At the GFN1-xTB (tight binding) level, CaF2-type nickel disilicide (+1% biaxial strain in the (001) plane) shows a volume of 15.0 Å³/atom. When unstrained NiSi2 (Fm-3m) is measured, the volume is 13.17 Å³/atom (diffraction). At the SCAN+rVV10 level, TiNiSi4 in P4/mmm shows a volume of 14.4 Å³/atom. According to DFT-PBEsol, ScHf2NbO8 in I-4 has a mean electron mass of 1.87 m_e. At the N12 level, NaAg2InCl6 in R3 shows a mean electron mass of 0.44 m_e. At the HISS level, AgCuGa2SeSTe2 in P1 shows a longitudinal speed of sound in a polycrystal of 3.989 km/s, a transverse speed of sound in a polycrystal of 2.102 km/s and an elastic Debye temperature of 239.0 K. At the DFT-PBEsol level, ordered Mg0.5Zn0.5O in R3m (-2% biaxial strain in the (0001) plane) shows a volume of 11.6 Å³/atom. At the DFT (r2SCAN) level, CsNaPH in P3m1 shows a density of 2.830 g/cm³, a mean distance to the nearest neighbour of 2.235 Å, a lattice constant a of 5.103 Å, a lattice constant c of 4.888 Å and a mean distance from the Cs site to its 3 nearest neighbours of 3.124 Å. At the PET-OMat-S (machine-learned potential) level, Ba2IrNiO6 in Fm-3m (+2% biaxial strain in the (001) plane) shows a lowest optical phonon at the zone centre (negative if imaginary) of 71.26 cm⁻¹. According to r2SCAN0, FeSi-type RuGe (-3% uniaxial strain along [001], other dimensions held) (remark: doubtful) has a calculated band gap of 1.21 eV. Measurements on unstrained RuGe (B20 cubic, P213) find a band gap of 0.15 eV (ceramic, electrical resistivity). At the PET-OMat-S (machine-learned potential) level, Lu2NiZnSi2 in Pmm2 shows an energy of formation of -0.69 eV/atom. According to hybrid DFT (HSE06), costibite CoSbS in Pmn21 (remark: doubtful) has a calculated band gap of 0.66 eV. Measurements on CoSbS (Pbca) find a band gap of 0.69 eV (polycrystal, Arrhenius slope of the intrinsic resistivity above 700 K). According to DFT-PBEsol, YPdZn4 in R3m has a lowest optical phonon at the zone centre (negative if imaginary) of 74.38 cm⁻¹.